Simulation summary

formula & symmetry & case & method & remark & top zone-centre optical mode [cm⁻¹] & observed \\
\hline
Hf$_{4}$NiTa$_{5}$ & No. 123 & - & PET-OMat-S (machine-learned potential) & without LO-TO splitting & 145 & - \\
B$_{4}$InN$_{5}$ & No. 82 & - & GFN1-xTB (tight binding) & without LO-TO splitting & 898 & - \\
Sn7C6Si & R3m & - & PET-MAD-S 1.6 (machine-learned potential) & without LO-TO splitting & 1191 & - \\
C$_{4}$H$_{12}$Br$_{4}$FeP & No. 216 & +1% isotropic strain within the (001) plane & SevenNet-l3i5+D3(BJ) (machine-learned potential) & without LO-TO splitting & 3046 & - \\
InSb$_{3}$Sn$_{2}$ & No. 8 & - & MACE-MPA-0 (machine-learned potential) & without LO-TO splitting & 163 & - \\
Sb2SSeTe & C2/m & - & vdW-DF2 & without LO-TO splitting & 187 & - \\
Ag$_{3}$Mo$_{5}$ & No. 12 & - & EAM (force field) & without LO-TO splitting & 241 & - \\
BaCu2S2 & I4/mmm & +0.75% uniaxial strain along [110] & PET-MAD-S 1.6 (machine-learned potential) & without LO-TO splitting & 296 & - \\
C$_{5}$MoSi$_{4}$ & No. 160 & - & MACE-MPA-0 (machine-learned potential) & without LO-TO splitting & 851 & - \\
Zn2HgTe3 & P1 & - & Stillinger-Weber (force field) & without LO-TO splitting & 239 & - \\
lithium hexafluorohafnate & No. 162 & at 9 gigapascals & PBEsol & without LO-TO splitting & 625 & - \\
fluorite americium(IV) oxide & - & +2.25% isotropic strain within the (001) plane & LDA+U & doubtful; without LO-TO splitting & 469 & - \\
Ba2CdWO6 & Fm-3m & on the lattice of Ba2MnWO6 & MACE-MPA-0 (machine-learned potential) & without LO-TO splitting & 851 & unstrained Ba2CdWO6 (Fm-3m): highest zone-centre phonon = 845 cm⁻¹ (powder, Raman) \\
C$_{12}$H$_{14}$N$_{2}$O$_{2}$Te$_{4}$ & No. 14 & - & rVV10 & without LO-TO splitting & 3037 & - \\
Na$_{9}$PTe$_{3}$ & No. 221 & - & r²SCAN & without LO-TO splitting & 263 & - \\
Ba3Al2O6 & I4/mmm & - & MACE-MPA-0 (machine-learned potential) & without LO-TO splitting & 674 & - \\
C$_{5}$H$_{12}$Se$_{4}$ & No. 82 & - & rVV10 & without LO-TO splitting & 3040 & - \\
NiO$_{6}$SSr & No. 149 & - & PBEsol & without LO-TO splitting & 756 & - \\
TiReSe4 & Cmmm & - & PET-MAD-S 1.6 (machine-learned potential) & without LO-TO splitting & 310 & - \\
Ag7Ga & Pmmm & - & GFN1-xTB (tight binding) & without LO-TO splitting & 168 & - \\
GaIn$_{5}$Sb$_{6}$ & No. 156 & - & PET-OMAD-S (machine-learned potential) & without LO-TO splitting & 196 & - \\
GaO$_{3}$Y & No. 74 & - & PBEsol & without LO-TO splitting & 700 & - \\
ordered Mg$_{0.2}$Cd$_{0.8}$S$_{0.8}$Se$_{0.2}$ & No. 44 & - & PET-MAD-S 1.6 (machine-learned potential) & without LO-TO splitting & 352 & - \\
AgNi3Au3In3 & P3m1 & - & SevenNet-l3i5 (machine-learned potential) & without LO-TO splitting & 217 & - \\
C$_{12}$H$_{4}$N$_{4}$S$_{3}$ & No. 33 & - & rVV10 & doubtful: the cell isn't fully relaxed; without LO-TO splitting & 3147 & - \\
K4Ta3NbO12 & Im-3m & - & MACE-MPA-0 (machine-learned potential) & without LO-TO splitting & 842 & - \\
AgCo$_{4}$Ni$_{3}$ & No. 115 & - & EAM (force field) & without LO-TO splitting & 292 & - \\
V7Ag & Im-3m & - & HSE06 & without LO-TO splitting & 314 & - \\
Cs$_{2}$GeSnSrTe$_{4}$ & No. 8 & - & SevenNet-0 (machine-learned potential) & without LO-TO splitting & 169 & - \\
C$_{7}$H$_{6}$N$_{4}$Te & No. 2 & - & rVV10 & doubtful: the cell isn't fully relaxed; without LO-TO splitting & 3077 & - \\
C$_{7}$Mo$_{2}$Ta$_{3}$V$_{2}$ & No. 160 & - & SevenNet-l3i5 (machine-learned potential) & without LO-TO splitting & 683 & - \\
NbSn3SSe7 & P3m1 & - & rVV10 & without LO-TO splitting & 296 & - \\